First-principles data

Calculations on an ultrathin sheet of ZrPtS2Se2 (-0.75% equibiaxial in-plane strain) with r²SCAN (remark: without LO-TO splitting) yield a highest phonon wavenumber at q = 0 (without LO–TO splitting) of 375 cm-1.
Calculations on an ultrathin sheet of HfSeTe (+6% equibiaxial in-plane strain) with PW91 (remark: without LO-TO splitting) yield a highest phonon wavenumber at q = 0 (without LO–TO splitting) of 174 cm-1.
Calculations on SrAl2ZrO6 (space group R32) with SevenNet-l3i5 (machine-learned potential) (remark: without LO-TO splitting) yield a highest phonon wavenumber at q = 0 (without LO–TO splitting) of 752 cm-1.
With GGA-PBEsol, we obtain for ZnGeSi2O7 (space group No. 5) (with the lattice vectors of ZnSnSi2O7) (remark: without LO-TO splitting) a highest phonon wavenumber at q = 0 (without LO–TO splitting) of 1026 cm-1.
Calculations on 2H-CuAlO2 (space group P63/mmc) with PBEsol+D3(BJ) (remark: without LO-TO splitting) yield a highest phonon wavenumber at q = 0 (without LO–TO splitting) of 853 cm-1. As measured, CuAlO2 (rhombohedral delafossite, R-3m) has a highest zone-centre phonon of 767.2 cm⁻¹ (Raman spectroscopy).
With GGA-PBEsol, we obtain for Al3P2As (space group No. 119) (remark: without LO-TO splitting) a highest phonon wavenumber at q = 0 (without LO–TO splitting) of 436 cm-1.
Calculations on PbSnO2 (space group No. 129) (-0.8% (001) biaxial strain) with PET-OMAD-S+D3(BJ) (machine-learned potential) (remark: without LO-TO splitting) yield a highest phonon wavenumber at q = 0 (without LO–TO splitting) of 504 cm-1.
Calculations on Hf3Zr3WN7 (space group No. 107) with PET-OMAD-S (machine-learned potential) (remark: without LO-TO splitting) yield a highest phonon wavenumber at q = 0 (without LO–TO splitting) of 618 cm-1.
With PET-OMAD-S (machine-learned potential), we obtain for zinc-blende GaN (space group F-43m) (remark: without LO-TO splitting) a highest phonon wavenumber at q = 0 (without LO–TO splitting) of 530 cm-1. When it is measured, the highest zone-centre phonon is 552 cm⁻¹.
Calculations on Fe3Co2Pt (space group P4/mmm) with PET-OMat-S (machine-learned potential) (remark: without LO-TO splitting) yield a highest phonon wavenumber at q = 0 (without LO–TO splitting) of 260 cm-1.
With PET-OMat-S (machine-learned potential), we obtain for CsCl-type LiAg (uniaxial strain ε = -1% along [110]) (remark: without LO-TO splitting) a highest phonon wavenumber at q = 0 (without LO–TO splitting) of 310 cm-1.
Calculations on half-Heusler TiPtGe (space group F-43m) with PET-MAD-S 1.6 (machine-learned potential) (remark: without LO-TO splitting) yield a highest phonon wavenumber at q = 0 (without LO–TO splitting) of 249 cm-1.
With SevenNet-l3i5+D3(BJ) (machine-learned potential), we obtain for zinc-blende AlP (space group F-43m) (+1.2% biaxial strain in the (110) plane) (remark: without LO-TO splitting) a highest phonon wavenumber at q = 0 (without LO–TO splitting) of 402 cm-1. As measured, unstrained AlP (zincblende, F-43m) has a zone-centre TO phonon of 54.5 meV.
Calculations on an ultrathin sheet of MoSTe (-1% equibiaxial in-plane strain) with GGA-PBE (remark: without LO-TO splitting) yield a highest phonon wavenumber at q = 0 (without LO–TO splitting) of 407 cm-1.
With DFT-LDA, we obtain for alpha-germanium telluride (-1.6% (0001) biaxial strain) (remark: without LO-TO splitting) a highest phonon wavenumber at q = 0 (without LO–TO splitting) of 144 cm-1. In experiments on unstrained GeTe (rhombohedral, R3m), the highest zone-centre phonon is 140 cm⁻¹ (A1 mode, Raman).
Calculations on RbO4Cl (space group No. 216) (with the lattice vectors of CsO4Cl) with GGA-PBE (remark: without LO-TO splitting) yield a highest phonon wavenumber at q = 0 (without LO–TO splitting) of 1008 cm-1.
With EAM (force field), we obtain for FeCoAgPb (space group No. 216) (remark: without LO-TO splitting) a highest phonon wavenumber at q = 0 (without LO–TO splitting) of 164 cm-1.
Calculations on Ga2AlN3 (space group No. 186) ([0001], [11-20] shear strain component = +2.25%) with GGA-PBEsol (remark: without LO-TO splitting) yield a highest phonon wavenumber at q = 0 (without LO–TO splitting) of 801 cm-1.
Calculations on Ge5S4Se (space group No. 139) with PET-OMat-S (machine-learned potential) (remark: without LO-TO splitting) yield a highest phonon wavenumber at q = 0 (without LO–TO splitting) of 232 cm-1.
Calculations on zinc-blende iron mononitride (space group No. 216) with PET-OMat-S (machine-learned potential) (remark: without LO-TO splitting) yield a highest phonon wavenumber at q = 0 (without LO–TO splitting) of 608 cm-1.
With GGA-PBEsol, we obtain for Ga4PAs2Sb (space group No. 25) (remark: without LO-TO splitting) a highest phonon wavenumber at q = 0 (without LO–TO splitting) of 348 cm-1.
Calculations on Si5Ge3 (space group No. 215) (-2.25% strain along the [110] axis, no transverse cell relaxation) with GFN1-xTB (tight binding) (remark: without LO-TO splitting) yield a highest phonon wavenumber at q = 0 (without LO–TO splitting) of 435 cm-1.
With PET-OMat-S (machine-learned potential), we obtain for hafnium oxide (space group No. 137) (+2% (001) biaxial strain) (remark: without LO-TO splitting) a highest phonon wavenumber at q = 0 (without LO–TO splitting) of 623 cm-1. In the lab, unstrained HfO2 (P21/c) shows a highest zone-centre phonon of 773 cm⁻¹ (Raman scattering).
Calculations on NaLuSe2 (space group No. 166) (with the lattice vectors of NaLuS2) with PET-MAD-S 1.6 (machine-learned potential) (remark: without LO-TO splitting) yield a highest phonon wavenumber at q = 0 (without LO–TO splitting) of 227 cm-1.
Calculations on PtCuAl (space group No. 156) (under 9 GPa) with MACE-MPA-0 (machine-learned potential) (remark: without LO-TO splitting) yield a highest phonon wavenumber at q = 0 (without LO–TO splitting) of 376 cm-1.
Calculations on B1 barium sulfide with GGA-PBEsol (remark: without LO-TO splitting) yield a highest phonon wavenumber at q = 0 (without LO–TO splitting) of 147 cm-1. In the lab, it shows a highest zone-centre phonon of 150 cm⁻¹ (infrared reflection TO mode).
With MACE-MPA-0 (machine-learned potential), we obtain for BaPbHf2O6 (space group No. 123) (remark: without LO-TO splitting) a highest phonon wavenumber at q = 0 (without LO–TO splitting) of 737 cm-1.
Calculations on LiTi2Se4 (space group Fd-3m) with GFN1-xTB (tight binding) (remark: without LO-TO splitting) yield a highest phonon wavenumber at q = 0 (without LO–TO splitting) of 387 cm-1.
Calculations on LiYTe2 (space group No. 166) with PET-OMat-S (machine-learned potential) (remark: without LO-TO splitting) yield a highest phonon wavenumber at q = 0 (without LO–TO splitting) of 220 cm-1.
Calculations on B1 sodium bromide with r2SCAN+rVV10 (remark: doubtful; without LO-TO splitting) yield a highest phonon wavenumber at q = 0 (without LO–TO splitting) of 146 cm-1. Experimentally, NaBr (Fm-3m) has a highest zone-centre phonon of 135 cm⁻¹ (film, far-infrared transmission).
Calculations on BaCaTi2O6 (space group No. 123) (+1.5% biaxial strain in (001), no Poisson relaxation) with PET-MAD-S 1.6+D3(BJ) (machine-learned potential) (remark: without LO-TO splitting) yield a highest phonon wavenumber at q = 0 (without LO–TO splitting) of 764 cm-1.
With rigid-ion Morse (force field), we obtain for GeSiO4 (space group Cmmm) (+2% uniaxial strain along [001], other dimensions held) (remark: without LO-TO splitting) a highest phonon wavenumber at q = 0 (without LO–TO splitting) of 978 cm-1.